First-principles data

Formula  Space group  Method  Result  experiment
Cs5AuP2  R-3m  r2SCAN+rVV10  net moment 0.00 μB/atom  -
CoNi5  R32, no. 155  r2SCAN  density 9.26 g/cm³; energy above competing phases 36 meV/atom; cohesive energy 4.64 eV/atom; states at Fermi level 1.21 per eV per atom  -
F6NaRb2Rh  Fm-3m, no. 225  HSE06, on r2SCAN+rVV10's cells  HSE06 gap's slope with pressure 26.6 meV per GPa  -
U3O6F  Immm  r2SCAN  energy of formation -3.63 eV/atom  -
β-AuSe  C2/m, no. 12  r2SCAN+rVV10  volume 23.4 Å³/atom  volume 23.02 Å³/atom (diffraction)
LiS2Y  Pmmn, no. 59  r2SCANh  net moment 0.00 μB/atom  -
K2RuSb2  Ibam, no. 72  r2SCAN  energy of formation -0.31 eV/atom  -
KRuSe2  C2/c, no. 15  HSE06  band gap by HSE06 0.70 eV  -
Br2H2NSe3  P-1, no. 2  r2SCAN+D4  energy of formation -0.10 eV/atom  -
FeO2Tl  Ima2, no. 46  r2SCAN  net moment 0.00 μB/atom  -
Cd4F6O  P42/nmc, no. 137  DD-r2SCANH with spin-orbit coupling  calculated band gap 5.63 eV  -
rhombohedral Sb2Te3  -  vdW-DF3-opt2  volume 32.5 Å³/atom  volume 31.24 Å³/atom (diffraction)
LuScCm2O6  P21/c  r2SCAN  density 10.00 g/cm³; energy above competing phases 16 meV/atom; cohesive energy 6.98 eV/atom  -
NiPt2Y  Cmcm, no. 63  r2SCAN  density 13.16 g/cm³; energy above competing phases 122 meV/atom; cohesive energy 5.82 eV/atom; states at Fermi level 0.63 per eV per atom  -
Cr3Fe2O12  R32, no. 155  r2SCAN+U  volume 15.6 Å³/atom  -
CuS2Sc  R3m, no. 160  r2SCAN  volume 19.8 Å³/atom  CuS2Sc (P3m1): volume 18.40 Å³/atom (diffraction)
Mn4SiTe2  P4/nmm  r2SCAN+rVV10  volume 23.1 Å³/atom  -
ordered YSe1.5S0.5  Pc, no. 7  r2SCAN  net moment 0.00 μB/atom  -
ZrPdSn  F-43m  r2SCAN  density 8.18 g/cm³; energy above competing phases -165 meV/atom; cohesive energy 5.21 eV/atom  density 8.32 g/cm³ (AgAsMg type, powder, X-ray density)
Na2RuSbO6  R-3  HSE06  net moment 0.00 μB/atom  -
As2Li3Nd  P-3m1, no. 164  r2SCAN  density 4.70 g/cm³; energy above competing phases -12 meV/atom  -
CaCrH6Na  F-43m, no. 216  r2SCAN  largest atomic moment 2.01 μB; magnetisation 0.00 T; lead of parallel spins over the best other order -7 meV per magnetic atom  -
CaLaNaSb2  P21/m, no. 11  r2SCAN  calculated band gap 1.21 eV  -
Os2Al  I4/mmm  r2SCAN  net moment 0.00 μB/atom  -